Simulation summary

lithium oxybromide antiperovskite
functional: r2SCAN
volume: 12.4 Å³/atom
measured: volume 13.35 Å³/atom (diffraction)

Ce3Te4 (I-43d)
functional: r2SCAN
volume: 32.4 Å³/atom

Y$_{4}$C$_{2}$F (Imma)
functional: HSE06
volume: 18.9 Å³/atom

SbSiTe3 (R-3, rhombohedral)
functional: HSE06
volume: 34.9 Å³/atom

La$_{2}$Si$_{3}$ (Imm2)
functional: r2SCAN+rVV10
volume: 25.0 Å³/atom

Tl$_{2}$Hg$_{3}$S$_{4}$ (C2/c)
functional: r2SCAN+rVV10
volume: 25.5 Å³/atom
measured: volume 25.07 Å³/atom (293 K, diffraction)

Zr$_{2}$NiAl$_{3}$ (R-3m)
functional: r2SCAN
volume: 16.6 Å³/atom

Pr$_{4}$AgTe$_{3}$ (Cmmm)
functional: r2SCAN+rVV10
volume: 31.9 Å³/atom

Ta$_{3}$O$_{7}$F (Cmmm)
functional: r2SCAN+D4
volume: 12.0 Å³/atom

MgBe$_{2}$As$_{2}$ (P-3m1)
functional: HSE06
volume: 15.8 Å³/atom

La3BiO7 (Cmcm)
functional: r2SCAN+rVV10
volume: 15.8 Å³/atom

Bi$_{3}$InTa$_{4}$O$_{16}$ (P1)
functional: HSE06
volume: 13.2 Å³/atom